First-principles data

When Co2Mn2NiPdPt2 (#12) is calculated with N12 (remark: doubtful: it includes the strain energy of another functional's geometry), the ΔH_f is -0.1 eV per atom.
When Al4Co5Ti3 (#25) (+4.5% biaxial strain in the (010) plane) is calculated with EAM (force field) (remark: doubtful: it relaxed to a cell whose proportions differ from the given one's by over 8%), the average volume per atom is 15 A^3/atom.
In experiments on unstrained BaCu2O2 (I41/amd), the volume is 16.48 Å³/atom (diffraction). We ran DFT (LDA) on BaCu2O2 (#141) (-1.5% biaxial strain in the (110) plane) and found that its average volume per atom is 15 A^3/atom.
When Ag2AlAuSc4 (#166) is calculated with AM05, the density of states within about 0.2 eV of the Fermi energy is 0.867 states/eV per atom.
We ran r2SCAN+D3(BJ)-ATM on CaOPdS2 (#63) and found that its theoretical E_g is 0.0 eV.
We ran SCAN+rVV10 on C10H24Cu2N4O8 (P-1) (at 1 GPa) (remark: not the ground state) and found that its net magnetic moment μ is 0.0 μB per atom.
We ran SCAN on Mg3N4PbSr (#2) (P1 order with 27% unlike pairs) and found that its electron effective mass is 0.17 m0.
We ran r2SCAN+D3(BJ) on NbReS6V (#8) and found that its density of states within about 0.2 eV of the Fermi energy is 0.439 states/eV per atom.
When FeNiSe (P-3m1) is calculated with HSE06+D3(BJ), the density of states within about 0.2 eV of the Fermi energy is 0.188 states/eV per atom, the spin polarization ratio near the Fermi energy is -75.67 % and the highest spin moment of any atom is 3.066 μ_B.
When KNaRbSb (#186) is calculated with PET-MAD-S 1.6+D3(BJ) (machine-learned potential), the θ_D from the mean sound velocity is 179.4 K.
When Mg2PbZn2Te5 (I-4m2) is calculated with PBEsol+D3(BJ), the theoretical E_g^dir is 1.588 eV.
We ran N12 on Ge4Ni3Y2Zn (#115) (at 8 GPa) and found that its density of states within about 0.2 eV of the Fermi energy is 0.347 states/eV per atom.